DFT results

[r²SCAN+D3(BJ)] TiPt4S4Se6 (space group P3m1), shear strain of +6.75% between the [1-100] and [0001] directions: density of states within about 0.4 eV of the Fermi level = 0.189 states/eV per atom, energy relative to the unstrained cell = 2.625 meV/atom, shear stress = -0.126 GPa
[BEEF-vdW] Ti4SnS10 (space group C2/m): calculated band gap = 0.28 eV
[PBEsol] TiPtAl2 (space group P4/mmm): elastic constant C13 = 134.9 GPa, elastic constant C33 = 179.4 GPa, elastic constant C44 = 112.0 GPa, Poisson's ratio (Hill average) = 0.317, longitudinal speed of sound in a polycrystal = 5.344 km/s, transverse speed of sound in a polycrystal = 2.768 km/s
[PET-OMat-S+D3(BJ) (machine-learned potential)] In2SSeTe (space group Pm): shear modulus (Hill average) = 15.49 GPa, Young's modulus (Hill average) = 40.71 GPa, Poisson's ratio (Hill average) = 0.314, longitudinal speed of sound in a polycrystal = 3.224 km/s, transverse speed of sound in a polycrystal = 1.678 km/s, elastic Debye temperature = 183.5 K
[r2SCAN] anatase-type ZrO2: calculated band gap = 4.53 eV; vs measured: ZrO2 (phase not stated): band gap 5.8 eV
[r2SCAN] Ca2C (space group Fm-3m): volume = 20.4 Å³/atom
[PBEsol] UCo2Si2 (space group P4/nmm): bulk modulus = 200 GPa
[PBEsol] Sc3Au5 (space group P4/mmm): density of states within about 0.2 eV of the Fermi level = 0.510 states/eV per atom
[evGW0@r²SCAN] LaSH (space group P-6m2), at 6 gigapascals: calculated smallest direct gap = 4.197 eV
[r2SCAN] LaNi2N4 (space group I4_1/a): volume = 11.6 Å³/atom
[HSE06] Mn2PtAl3 (space group Pmmm), moments alternating up-down-up-down: calculated band gap = 0.00 eV
[HSE06] Na3PuO4 (space group Fmmm), +3.6% isotropic strain within the (001) plane: net moment = 0.38 μB/atom
[r2SCAN] MgRhCo2C (space group P4/mmm): density of states within about 0.2 eV of the Fermi level = 0.501 states/eV per atom, spin polarisation near the Fermi level = 3.88 %, largest spin moment on one atom = 1.263 μB
[PET-OMat-S (machine-learned potential)] Pt3Al (space group Cmmm): energy of formation = -0.60 eV/atom; vs measured: Pt3Al (P4/mbm): formation enthalpy -0.7255 eV/atom (quoted from the de Boer 1988 and Pretorius 1991 compilations)
[r2SCAN] RhCu4Al5 (space group C2/m), +3% isotropic strain within the (010) plane: density of states within about 0.2 eV of the Fermi level = 0.276 states/eV per atom, energy relative to the unstrained cell = 20.07 meV/atom, mean in-plane stress, positive in tension = 7.098 GPa
[SCAN+rVV10] C12H9NOS2 (space group P2_1/c), at 2 gigapascals: hole mass (harmonic mean over directions) = 1.450 m_e
[MACE-MPA-0 (machine-learned potential)] In7P3As3Sb (space group Imm2): bulk modulus = 56 GPa
[r²SCAN+rVV10] Ni4In (space group Imma): energy of formation = 0.00 eV/atom
[PBEsol+DMFT] BaMoWO6 (space group P-31c): largest lasting moment of a d shell in the paramagnet = 1.707 μB, largest instantaneous moment of a d shell = 2.110 μB
[HSE06] AuIn5S4Se4 (space group P-42m): calculated smallest direct gap = 1.242 eV
[PBEsol] Cs4Ca2Cl4IBr3 (space group Amm2), uniaxial [010] strain of +0.5%: mean electron mass = 0.36 m_e
[r²SCAN+rVV10] K2Sc2O2TeS (space group Pmm2) (remark: doubtful: it includes the strain energy of another functional's geometry): energy of formation = -2.09 eV/atom
[HSE06+D3(BJ)] C2H2N4O12 (space group P2_1/c), (010) plane strained biaxially by +2.4%, remaining dimensions unchanged (remark: doubtful): hole mass (harmonic mean over directions) = 4.230 m_e
[WC] SrZrIrAl (space group F-43m): shear modulus (Hill average) = 24.70 GPa, Young's modulus (Hill average) = 69.11 GPa, elastic constant C11 = 167.1 GPa, elastic constant C12 = 87.88 GPa, elastic constant C44 = 17.83 GPa
[PBEsol] Rb4Al5In (space group Imm2), +1% isotropic strain within the (001) plane: volume = 33.0 Å³/atom
[SevenNet-l3i5 (machine-learned potential)] Li3AcAs2 (space group P-3m1): elastic constant C44 = 22.98 GPa, Poisson's ratio (Hill average) = 0.296, longitudinal speed of sound in a polycrystal = 3.650 km/s, transverse speed of sound in a polycrystal = 1.963 km/s, elastic Debye temperature = 238.0 K
[GFN1-xTB (tight binding)] Ag8Ge (space group I4/mmm): lowest optical phonon at the zone centre (negative if imaginary) = 56.98 cm⁻¹
[r2SCAN] Rh2Pt5 (space group C2/m), uniaxial [100] strain of +1%: density of states within about 0.2 eV of the Fermi level = 1.795 states/eV per atom, energy relative to the unstrained cell = 0.907 meV/atom, uniaxial stress, positive in tension = 1.944 GPa
[PBEsol] HfZrTi2Pd2 (space group I4/mmm), I4/mmm site ordering, fraction of unlike pairs = 80%: volume = 17.3 Å³/atom
[EAM (force field)] β1-Cu3Al (space group Fm-3m), uniaxial [111] strain of +1%: volume = 11.3 Å³/atom
[HSE06] Co5PtPdNi3 (space group Amm2): density of states within about 0.2 eV of the Fermi level = 0.323 states/eV per atom, spin polarisation near the Fermi level = -37.20 %, largest spin moment on one atom = 2.252 μB
[PBEsol] CoPt2Cu2Al (space group Fmm2), at 6 GPa: density of states within about 0.2 eV of the Fermi level = 0.810 states/eV per atom, spin polarisation near the Fermi level = -28.69 %, largest spin moment on one atom = 1.061 μB